compound  symmetry  system  expt.  functional  result
hcp Ag  P6_3/mmc, #194  at 4.5 GPa  Ag (Fm-3m) at ambient pressure: plasma energy 9 eV (approximate, Drude plasma energy), plasma energy 8.9 eV (Drude fit to optical data)  DFT (r2SCAN)  density of states within about 0.2 eV of the Fermi level 0.262 states/eV per atom; mean Fermi velocity 14.25 10⁵ m/s; Drude plasma energy (mean over directions) 9.408 eV; Drude plasma energy (in the basal plane) 9.432 eV; Drude plasma energy (along c) 9.360 eV; resistivity times mean free path, ρλ (mean over directions) 8.218 10⁻¹⁶ Ω m²
hcp K  P63/mmc  -  K (Im-3m): volume 72.23 Å³/atom (78 K, diffraction)  RPBE  volume 67.1 Å³ per atom
B19 AuCd  Pmma, #51  -  volume 18.27 Å³/atom (diffraction)  DFT (r2SCAN)  volume 18.9 Å³ per atom
rock-salt BaS  Fm-3m  +2% biaxial strain in the (001) plane  unstrained BaS (Fm-3m): volume 32.58 Å³/atom (diffraction)  DFT (PBEsol)  volume 33.0 Å³ per atom
Pt  Fm-3m, #225  -  Debye temperature 225 K  DFT (r2SCAN)  elastic Debye temperature 217.2 K
β-B2Mo  -  +1% (0001) biaxial strain  unstrained B2Mo (R-3m): a = 3.015, c = 20.971 Å; unstrained B2Mo (rhomb, R-3m): density 7.12 g/cm³  DFT (PBEsol)  lattice constant a 3.030 Å; lattice constant c 20.70 Å; density 7.118 g/cm³; mean distance to the nearest neighbour 1.940 Å; shortest distance from Mo to its first shell of neighbours 2.209 Å; longest distance from Mo to its first shell of neighbours 2.357 Å
F2Pb  Fm-3m  -  formation enthalpy -675.99 kJ/mol (β, 298.15 K)  WC  energy of formation -2.45 eV per atom
D022 Al3Ta  -  -  band gap 0 eV (metallic, no gap)  PBE+SOC  calculated band gap 0.00 eV
wurtzite CdS  -  at 4 GPa  CdS (P63mc) at ambient pressure: thermal conductivity 15.9 W/(m K) (287 K); CdS (greenockite, P63mc) at ambient pressure: thermal conductivity 14 W/(m K) (in the basal plane); CdS (wurtzite, P63mc) at ambient pressure: thermal conductivity 0.2 W/(cm K), or 20 W/(m K) (along c)  PET-OMat-S (machine-learned potential)  mean lattice thermal conductivity at 300 K 9.993 W/(m K); lattice thermal conductivity across the c axis at 300 K 9.406 W/(m K); lattice thermal conductivity along the c axis at 300 K 11.17 W/(m K); mean lattice thermal conductivity at 300 K with a single isotope of each element 10.44 W/(m K)
Bi2CaPb2  P-3m1, #164  -  -  DFT-LDA  volume 33.9 Å³ per atom
C2SiTi  P3m1, #156  uniaxial strain ε = +2% along [0001]  -  DFT (PBEsol)  lattice constant a 3.223 Å; lattice constant c 5.158 Å; density 3.578 g/cm³; mean distance to the nearest neighbour 1.919 Å; shortest distance from Ti to its first shell of neighbours 1.968 Å; longest distance from Ti to its first shell of neighbours 2.116 Å
SnYZn  P6_3/mmc, #194  -  -  PBEsol+SOC  density of states within about 0.2 eV of the Fermi level 0.450 states/eV per atom
MoNiRu2  P-6m2, #187  -  -  DFT (PBEsol)  elastic Debye temperature 461.1 K
ordered Ge0.25Si0.75  P-4m2, #115  -1.6% (001) biaxial strain  -  MACE-MPA-0 (machine-learned potential)  volume 20.7 Å³ per atom
AlLi2Ti  Fm-3m, #225  -  -  DFT (r2SCAN)  calculated band gap 0.00 eV
Ge-I  -  at 0.5 GPa  -  GFN1-xTB (tight binding)  density of states within about 0.2 eV of the Fermi level 0.024 states/eV per atom